Simulation summary

PbSe$_2$ (Pnnm, #58) | HLE16 | calculated VBM–CBM gap: 1.02 eV
tetragonal Mo2B (I4/mcm) | r²SCAN+rVV10 | average volume per atom: 12.1 Å^3/atom [lab value: volume 12.15 Å³/atom (diffraction)]
Rb$_2$ZrI$_3$Br$_3$ (R3m, #160), 1 + 1 superlattice | r²SCAN | average volume per atom: 40.1 Å^3/atom
TiCo$_2$As$_2$ (P-3m1, #164) | PBEsol | heat of formation: -0.49 eV per atom
LuNbCo$_4$ (F-43m, #216) | PBEsol | heat of formation: -0.19 eV per atom
MoFePt$_2$ (P4/mmm, #123) | PBEsol | density ρ: 15.90 g/cm^3 | mean nearest-neighbor separation: 2.685 Å | a-axis lattice constant: 2.707 Å | cell parameter along the c axis: 7.727 Å | average distance d$_{avg}$ from Mo to the 12 nearest atoms: 2.744 Å
SnZnS$_2$, nanosheet | HSE06 | calculated VBM–CBM gap: 1.50 eV
ZrScCu2Si2 (Pmn21), 2 + 2 superlattice | r²SCAN | density ρ: 5.700 g/cm^3 | mean nearest-neighbor separation: 2.510 Å | a-axis lattice constant: 3.958 Å | b-axis length: 13.03 Å | cell parameter along the c axis: 7.217 Å | average distance d$_{avg}$ from Zr to the 16 nearest atoms: 3.029 Å